Simulation summary

tetragonal TiH2, -1% equibiaxial strain in (110); revPBE; lowest optical phonon at the zone centre (negative if imaginary): 1067 cm⁻¹
CdHg5S6 [Pm], -2.25% biaxial strain in the (001) plane, other dimensions held; DFT-r2SCAN (remark: doubtful: it includes the strain energy of another functional's geometry); energy relative to the unstrained cell: -2.157 meV/atom
In2AlAs3 [I-4m2], -1.2% biaxial strain in the (110) plane; HSE06@PBE; theoretical smallest direct gap: 0.730 eV
GeZnO2 [P3m1, No. 156]; DFT-r2SCAN; volume: 15.3 Å³/atom
In8SeSTe6 [Cmm2, No. 35], pressure: 3 GPa; PET-MAD-S 1.6 (machine-learned potential); volume: 28.2 Å³/atom
δ-WN [P-6m2]; DFT-PBE; volume: 10.3 Å³/atom; vs experiment: volume = 10.23 Å³/atom (diffraction)
AuGa2 [I4/mcm]; DFT-r2SCAN; theoretical band gap: 0.00 eV; vs experiment: AuGa2 (CaF2 type, Fm-3m): band gap = 0 eV (a metal, no gap)
HfSn3O8 [Pmmm, No. 47], +1.5% equibiaxial strain in (010); DFT-PBEsol; static dielectric constant: 15.7
YbReMnSb2 [P3m1, No. 156], -0.75% axial strain in the [0001] direction; SCAN (remark: doubtful; 4f moments left out); net magnetic moment: 0.56 μB/atom
Cu3Au-type Pd3Sn, +0.5% axial strain in the [111] direction; DFT-PBEsol; lowest optical phonon at the zone centre (negative if imaginary): 110.8 cm⁻¹
YInGaN3 [Imm2, No. 44]; DFT-PBE (remark: doubtful); hole mass (harmonic mean over directions): 0.726 m_e
Fe [Im-3m]; DFT-PBEsol; volume: 10.8 Å³/atom; vs experiment: volume = 11.76 Å³/atom (298 K, diffraction)